First-principles data

Within MACE-MPA-0 (machine-learned potential), Ga2AlNAs2 [P3m1] is found to have a bulk modulus K of 83 GPa.

Within PET-OMat-S (machine-learned potential), iron(III) niobate [Cmmm] (remark: not the ground state) is found to have a bulk modulus K of 184 GPa.

Within PBEsol, ordered AlP0.5As0.5 [Pm] is found to have a bulk modulus K of 79 GPa.

ordered FeSn0.5Si0.5 [P-6m2] was studied in MACE-MPA-0 (machine-learned potential), where its bulk modulus K equals 129 GPa.

Within PET-OMat-S (machine-learned potential), LaCuZn [Imm2] is found to have a bulk modulus K of 54 GPa.

Sn4SSeTe2 [P2/m] was studied in PBE, where its bulk modulus K equals 45 GPa.

Within PET-OMat-S (machine-learned potential), TaSi7C8 [P3m1] is found to have a bulk modulus K of 204 GPa.

1T-tin diselenide was studied in LDA, where its bulk modulus K equals 47 GPa.

CaAl2ZrO6 [P4/mmm] was studied in rigid-ion Morse (force field), where its bulk modulus K equals 214 GPa.

Bi2Sb2Se3Te3 [Pm] was studied in PET-MAD-S 1.6+D3(BJ) (machine-learned potential), where its bulk modulus K equals 30 GPa.

Mg3Zn2CdO6 [P31m] was studied in PBEsol, where its bulk modulus K equals 126 GPa.

Within PET-MAD-S 1.6 (machine-learned potential), niobium phosphide [P63/mmc] (atoms initially in the NiAs-type arrangement) is found to have a bulk modulus K of 171 GPa. When NbP (I41md) is measured, the bulk modulus is 207 GPa (synchrotron XRD in a diamond anvil cell).

Within PET-OMAD-S (machine-learned potential), Mo2Re2ZnAl [Cm] is found to have a bulk modulus K of 218 GPa.

Co3Ag2Cu [P3m1] was studied in MACE-MPA-0 (machine-learned potential), where its bulk modulus K equals 127 GPa.

wurtzite cadmium telluride [P63mc] was studied in LDA, where its bulk modulus K equals 47 GPa. Experimentally, CdTe (F-43m) has a bulk modulus of 42.4 GPa.

HfZrSi2O8 [I-4m2] was studied in r²SCAN, where its bulk modulus K equals 232 GPa.

MgCdHgSe3 [P3m1] was studied in PET-MAD-S 1.6 (machine-learned potential), where its bulk modulus K equals 48 GPa.

AuBi2 [Fm-3m] (same cell size and shape as AuIn2) was studied in PBE, where its bulk modulus K equals 140 GPa.

TiSiC2 [P-4m2] was studied in SevenNet-0 (machine-learned potential), where its bulk modulus K equals 190 GPa.

Within SevenNet-l3i5 (machine-learned potential), gold(III) selenide [Fdd2] is found to have a bulk modulus K of 26 GPa.

Within PBEsol, ordered GaSb0.25As0.75 [P-43m] is found to have a bulk modulus K of 61 GPa.

Within MACE-MPA-0 (machine-learned potential), InAlO3 [R3c] is found to have a bulk modulus K of 167 GPa.

ordered Hf0.75Zr0.25N [Pm-3m] was studied in r²SCAN, where its bulk modulus K equals 285 GPa.

Ag6AlBi [Pmm2] was studied in PET-MAD-S 1.6 (machine-learned potential), where its bulk modulus K equals 84 GPa.

FeAl2 [I4/mmm] (same cell size and shape as RuAl2) was studied in MACE-MPA-0 (machine-learned potential), where its bulk modulus K equals 64 GPa.

Within MACE-MPA-0 (machine-learned potential), InAl5N5As [P3m1] is found to have a bulk modulus K of 142 GPa.

Within PBE, zinc metasilicate [C2/m] is found to have a bulk modulus K of 165 GPa. In the lab, ZnSiO3 (ilmenite) shows a bulk modulus of 216 GPa (K' assumed 4, static compression XRD).

Within PET-OMAD-S (machine-learned potential), GaIn2N3 [P-3m1] is found to have a bulk modulus K of 181 GPa.

Ti4PtNi3Si4 [Pm] was studied in MACE-MPA-0 (machine-learned potential), where its bulk modulus K equals 168 GPa.

Within LDA, chalcopyrite CdSnP2 [I-42d] (on the lattice of CdSnAs2) is found to have a bulk modulus K of 39 GPa.

Within PBE, BaSrIn2O5 [Cc] is found to have a bulk modulus K of 93 GPa.

Within SevenNet-0 (machine-learned potential), purple gold (AuAl2) (same cell size and shape as AuGa2) is found to have a bulk modulus K of 69 GPa.